Crystal  Space group  observed  Theory  Volume [Å³/atom]
rubidium platinum sulfide Rb₂Pt₃S₄  Fmmm  volume = 25.59 Å³/atom (diffraction)  r²SCAN  25.4
gallium ruthenium oxide GaRuO₄  I4₁md  -  r²SCAN  10.3
rhenium(IV) fluoride  P4₂/mnm  -  r2SCAN+rVV10  12.9
yttrium cobalt hydride YCoH₄  Cmcm  -  PBEsol  7.9
PbBiO₂F  P4/nmm  -  optB86b-vdW  17.2
Ra2Sn  Pnma  -  r²SCAN  48.7
NbSeS  P63mc  -  optB86b-vdW  20.3
LaMgSnH  P-6m2  -  PBE  21.4
cadmium iron bromide CdFeBr₄  R3̄m  -  r2SCAN+rVV10  26.9
MgOH3F3  R3c  -  PBE  8.3
double perovskite barium ferromolybdate  -  volume = 13.13 Å³/atom (diffraction)  r²SCAN  13.1
cerium zirconium oxide Ce₃ZrO₈  P4/mmm  -  r²SCAN  12.8
Ti₂NiIr intermetallic  I4/mmm  -  r²SCAN  14.1
HfFe  Pm-3m  -  r²SCAN  15.4
Rb₂CrCl₂F₄  I4/mmm  -  r2SCAN+U  20.6
NaLaS2  R-3m  -  HSEsol  24.9
potassium zinc indium oxide KZn₃InO₅  R3m  -  r²SCAN  12.9
barium manganese mercury germanide Ba₇MnHgGe  P4/nmm  -  r²SCAN  49.7
Ta₂NbPN  Cmcm  -  r²SCAN  13.7
vuorelainenite (MnV₂O₄)  -  volume = 11.04 Å³/atom (diffraction)  r2SCAN+U  11.1
Ca4Zr3Sb2F30  C2/m  -  PBE0  19.9
lanthanum gold silicide LaAu₂Si₂  I4/mmm  volume = 19.15 Å³/atom (diffraction)  r²SCAN  19.6
Heusler Co₂TiGe  -  -  r²SCAN  12.2
manganese platinum fluoride MnPtF₆  R3̄  volume = 13.30 Å³/atom (diffraction)  HSE06  14.3